compound; symmetry; theory; computed energy gap [eV]; measured
Mg2AsI; R-3m; GW (G0W0@r2SCAN); 1.8; -
AlCd2LiS4; P-3m1; HSEsol; 2.5; -
SrCaAg2P2; P-3m1; HSE06; 0.9; -
Sn2Mo3O8; Cm; r2SCAN+rVV10; 1.2; -
Au5CsTe3; P2_1/m; HSE06; 1.0; -
BiBaO2Cl; Cmcm; QSGW; 6.1; band gap = 3.71 eV (powder, UV-vis diffuse reflectance)
GaMgSe2Br; P3m1; DD-r2SCANH with spin-orbit coupling; 2.5; -
KGeO(PO4); Pna21; DD-r2SCANH with spin-orbit coupling; 7.9; -